Calculated properties

theta-Al$_2$O$_3$ (space group C2/m), +0.8% [010] uniaxial strain; rigid-ion Morse (force field); cell volume per atom: 9 A^3/atom [observed: unstrained Al2O3 (C2/m): volume 9.37 Å³/atom (diffraction)]
Sc$_2$TaNbSe$_6$ (space group R3), +1% (0001) biaxial strain; DFT (PBE); cell volume per atom: 23 A^3/atom
AuCu$_3$OS (space group R3m); MACE-MPA-0 (machine-learned potential) (remark: doubtful: it relaxed to a cell whose proportions differ from the given one's by over 8%); cell volume per atom: 17 A^3/atom
Nb$_2$O$_5$ (space group Cmmm); DFT (r2SCAN); cell volume per atom: 14 A^3/atom [observed: Nb2O5 (C2/c): volume 11.91 Å³/atom (diffraction)]
In$_2$O$_3$ (space group P$\bar{3}$m1); LAK; cell volume per atom: 13 A^3/atom [observed: In2O3 (R-3c): volume 12.61 Å³/atom (diffraction)]
AgCuCr$_2$Se$_4$ (space group Cm); DFT (LDA); cell volume per atom: 19 A^3/atom
NiFe (space group R$\bar{3}$m); PET-OMat-S (machine-learned potential); cell volume per atom: 10 A^3/atom [observed: NiFe (P4/mmm): volume 11.49 Å³/atom (diffraction)]
Li$_2$MgNb$_2$O$_7$ (space group I4/mmm); SevenNet-l3i5 (machine-learned potential); cell volume per atom: 12 A^3/atom
MnWF6 (space group R-3), -1.6% biaxial strain in the (0001) plane; DFT (PBE); cell volume per atom: 16 A^3/atom
Cs2ZrI6 (space group Fm-3m); DFT (PBEsol); cell volume per atom: 43 A^3/atom
EuGe2-type CaSi$_2$ (space group P$\bar{3}$m1); MACE-MPA-0 (machine-learned potential); cell volume per atom: 21 A^3/atom [observed: volume 22.25 Å³/atom (diffraction)]
BaPbW2O8 (space group I-4); DFT (LDA); cell volume per atom: 15 A^3/atom
chalcopyrite CdSnSb$_2$, +1.5% (001) biaxial strain; DFT (r2SCAN); cell volume per atom: 35 A^3/atom
Sr2HfZrO6 (space group I4/m); DFT (r2SCAN); cell volume per atom: 14 A^3/atom
NbW$_3$AlN$_5$ (space group P3m1); MACE-MPA-0 (machine-learned potential); cell volume per atom: 10 A^3/atom
Ce$_3$Ga (space group Pm$\bar{3}$m); DFT (LDA); cell volume per atom: 22 A^3/atom